DFT results

rock-salt KBr in Fm-3m | PBE | ν_VRH 0.266 | longitudinal wave velocity of the polycrystalline aggregate 2.999 km s⁻¹ | S-wave velocity of the polycrystalline material 1.693 km s⁻¹ | Θ_D (elastic) 167.1 K; vs expt.: Poisson's ratio = 0.275 (rock salt, 300 K, Hill average of single-crystal constants, ultrasonic pulse), longitudinal speed of sound = 3.032 km/s (NaCl structure, polycrystal, derived from elastic constants and density, VRH average), transverse speed of sound = 1.7 km/s (at 298 K), Debye temperature = 174 K (near absolute zero)
B2 AuZn in Pm-3m, +0.5% uniaxial strain along [111] | r2SCAN | density of states N(E) averaged over approximately E_F ± 0.2 eV 0.222 states/eV per atom | Fermi velocity averaged over the Fermi surface 15.89 10⁵ m/s | intraband plasma frequency ω_p (isotropic average) 9.743 eV | in-plane Drude plasma frequency 9.725 eV | Drude ħω_p (c-axis component) 9.780 eV | ρ_0λ averaged over transport directions 8.136 10⁻¹⁶ Ω m²
Li in Fm-3m, cubic | PBEsol | ρ_calc 0.573 g/cm3 | avg. NN distance r_NN 3.052 angstrom | unit-cell parameter a 4.316 angstrom | average Li-site bond length (12 nearest neighbors) 3.052 angstrom; vs expt.: density = 0.5445 g/cm³ (ccp, 78 K), a = 4.41 Å (fcc, 77 K)
CoSn in Pm-3m | r2SCAN | magnetic moment 0.50 Bohr magnetons per atom
TiMo in Pm-3m, cubic | optB88-vdW | formation energy -0.06 eV/atom
NbSiAs in P4/nmm, at 6 GPa | PBEsol | phonon-induced electrical resistivity parallel to the basal plane at 300 K 29.71 μΩ·cm | phonon-limited resistivity along the c axis at 300 K 34.33 μΩ·cm | e-ph coupling constant 0.160 | electronic mean free path ℓ at 300 K 15.82 nm; vs expt.: NbSiAs (P4/nmm) at ambient pressure: resistivity = 410 μΩ cm (300 K)
Hf3ZrNi4Sn4 in P-43m | PBEsol | longitudinal wave velocity of the polycrystalline aggregate 4.989 km s⁻¹ | S-wave velocity of the polycrystalline material 2.875 km s⁻¹ | Θ_D (elastic) 360.1 K
hexagonal WC in P-6m2, hexagonal, +3% biaxial strain in the (0001) plane | SevenNet-0 (machine-learned potential) | minimum optical phonon frequency ω_min at the Γ point (imaginary modes negative) 381.1 cm⁻¹
GaBAsSb in R3m | MACE-MPA-0 (machine-learned potential) (remark: without LO-TO splitting) | ω_max(Γ) 395 cm⁻¹
ordered Sc0.5Al0.5N in P4/mmm, tetragonal, -1.5% uniaxial strain along [110] | PBEsol | directionally averaged hole effective mass (harmonic mean) 0.261 m_0 | Hill-averaged shear modulus G_H 182.1 GPa | E_VRH 433.6 GPa | ΔE vs. the undeformed cell 2.773 meV/atom | uniaxial stress σ (positive in tension) -5.960 GPa
zinc blende ZnSe, -1% biaxial strain in the (111) plane | GW (G0W0@PBE) | calculated E_g^dir 2.412 eV; vs expt.: unstrained ZnSe (cubic, F-43m): band gap = 2.67 eV (300 K)
In2NSb in R3m, rhombohedral, on the lattice of In2NAs | r2SCAN | density of states N(E) averaged over approximately E_F ± 0.2 eV 0.260 states/eV per atom | intraband plasma frequency ω_p (isotropic average) 3.191 eV | in-plane Drude plasma frequency 3.629 eV | Drude ħω_p (c-axis component) 2.051 eV | ρ_0λ averaged over transport directions 30.25 10⁻¹⁶ Ω m² | bulk resistivity × MFP, basal plane 24.55 10⁻¹⁶ Ω m²